Simulation summary

formula & symmetry & method & bulk modulus [GPa] & experiment \\
\hline
palladium selenide (Pd₅Se₈) & #216 & DFT (r2SCAN) & 62 & - \\
TiMoFeRu3GaGe & P4/nmm & DFT (r2SCAN) & 236 & - \\
orthorhombic perovskite NdCoO₃ & - & r²SCAN+U & 200 & bulk modulus 165 GPa (295 K, lattice parameters under high pressure) \\
iron titanium oxide (Fe₂₁Ti₉O₄₀) & #1 & r²SCAN+U & 176 & - \\
Mo3MnC & P4/nmm & DFT (r2SCAN) & 206 & - \\
intermetallic ThMn₂Ni₃ & #65 & DFT (r2SCAN) & 128 & - \\
Bi4 Ca1 Fr4 Ra1 Sr2 & #31 & r²SCAN+rVV10 & 19 & - \\
Cr1 F4 O2 V2 & #31 & r²SCAN+U & 147 & - \\
cobalt palladium boride (Co₂Pd₆B) & #164 & DFT (r2SCAN) & 169 & - \\
copper manganese tungsten oxide (CuMn₂WO₆) & #1 & r²SCAN+U & 131 & - \\
manganese aluminum nitride (MnAl₃N₄) & #115 & DFT (r2SCAN) & 196 & - \\
Co2Pt8Be7Ga3 & Pmmm & DFT (r2SCAN) & 213 & - \\
Cu3Co4O7 & P3m1 & r²SCAN+U & 183 & - \\
intermetallic Ta₂V₄InSn & #123 & DFT (r2SCAN) & 148 & - \\
Ga1 Hf2 In1 Mn6 Zr2 & #164 & DFT (r2SCAN) & 90 & - \\
magnesium manganese carbide (MgMn₂C) & #194 & DFT (r2SCAN) & 104 & - \\